Calculated properties

| crystal | symmetry | case | theory | remark | result | experimental value |
|---|---|---|---|---|---|---|
| 3C-C (thickness 20 µm, doping 2e15 cm⁻³) | - | - | DFT-PBEsol | - | energy relative to the phase-separated binaries 0.0 meV/atom | - |
| LaRu₄Y | P-3m1 | - | DFT-PBE | - | ρ 9.47 g/cm³; energy relative to competing phases 12 meV/atom; E_coh per atom 6.11 eV/atom; DOS(EF) 1.15 per eV per atom | - |
| BrI₃Pb₂ | R3m | - | r2SCAN+rVV10 | - | formation energy from the elements -0.76 eV/atom | - |
| FeRu₂Si | Fm-3m | - | DFT (r2SCAN) | - | net spin moment 1.02 μB/atom | - |
| Sr2Sb | I4/mmm | (101) surface | RPBE | on (101), nearest to Sr | RPBE energy barrier for dissociative chemisorption of NH₃(g) 0.29 eV; dissociation barrier of adsorbed NH₃ (RPBE) 0.90 eV; ETS for NH₃ dissociation in RPBE 0.29 eV; DFT-RPBE energy of side-by-side NH₃ dissociation products -1.71 eV | - |
| ISSm | R-3m | - | rev-vdW-DF2 | 4f levels left out | calculated energy gap 2.34 eV | - |
| BeGe₂Ni₂ | P-3m1 | - | DFT (r2SCAN) | - | formation energy from the elements -0.20 eV/atom | - |
| double perovskite Ba₂InO₆Sb | - | - | hybrid DFT (HSE06) | - | calculated smallest direct gap 2.74 eV | - |
| Mg4Rh3PtGa | I4mm | - | DFT (r2SCAN) | - | net spin moment 0.00 μB/atom | - |
| Ni₃P₄Ru₃Sc(20-21) surface | P-6 | - | RPBE | - | RPBE energy barrier for dissociative chemisorption of CO(g) 0.52 eV; dissociation barrier of adsorbed CO (RPBE) 2.59 eV; ETS for CO dissociation in RPBE 0.52 eV; adsorption energy of intact CO (RPBE) -2.08 eV; DFT-RPBE energy of side-by-side CO dissociation products -0.17 eV | - |
| SmZnPO | P4/nmm | - | DFT (r2SCAN) | 4f levels left out | calculated energy gap 1.34 eV | - |
| Al₂BrCu₃Se₄ | I-4m2 | - | HSE06+D3 | - | net spin moment 0.00 μB/atom | - |
| Cu₃LuS₃ | R-3 | - | hybrid DFT (HSE06) | - | calculated energy gap 2.49 eV | Cu3LuS3 (trigonal, P-3): band gap 1.5 eV (thermal gap from conductivity) |
| CuLaPb(10-12) surface | P6₃mc | - | RPBE | on the Cu side of (10−12), nearest to Cu | RPBE energy barrier for dissociative chemisorption of N₂(g) 0.75 eV; dissociation barrier of adsorbed N₂ (RPBE) 1.05 eV; ETS for N₂ dissociation in RPBE 0.75 eV | - |
| ThIr2B2 | Fddd | (111) surface | PET-MAD, on a structure that it relaxed and DFT didn't | - | C adsorption energy from a machine-learned potential (structure relaxed with the same potential) 1.98 eV | - |
| 0.6 µm of GaAs, doped to 1e15 cm⁻³ | - | - | VASP (mBJ) | - | reverse breakdown voltage 21.4 V; ionization threshold energy for electrons 2.98 eV | - |
| potassium iodide | Pm-3m | - | DD-RSH-CAM with spin-orbit coupling | - | calculated energy gap 5.76 eV | KI (rocksalt, Fm-3m): band gap 6.0 eV |
| F₆PtZn | R-3 | - | DFT (r2SCAN) | - | net spin moment 0.00 μB/atom | - |
| Br₄ErK | P2/c | - | hybrid DFT (HSE06) | 4f levels left out | calculated energy gap 5.58 eV | - |
| Ra3In2O5I2 | I4/mmm | - | hybrid DFT (HSE06) | - | calculated energy gap 2.10 eV | - |
| Pb2AlSbO6 | Fm-3m | - | r2SCAN+rVV10 | - | volume per atom 11.9 Å3/atom | - |
| GaIr₃La₂(0001) surface | R-3m | - | DFT (r2SCAN) | - | surface energy γ 1.34 J m⁻² | - |
| theta-copper dialuminide | - | - | DFT (r2SCAN) | - | modulus of rigidity 44 GPa; elastic modulus (E) 116 GPa | shear modulus 41.4 GPa (4.2 K, ultrasonic pulse-echo), Young's modulus 103 GPa |
| CH3SH on a Ge–Ge dimer of Ge(100) at +3% strain | - | - | CCSD(T) embedded in MP2 | - | binding energy of the undissociated molecule 0.761 eV; hydrogen transfer barrier 0.180 eV; binding energy for dissociative chemisorption 2.27 eV; energy release on dissociation of the adsorbed molecule 1.51 eV | - |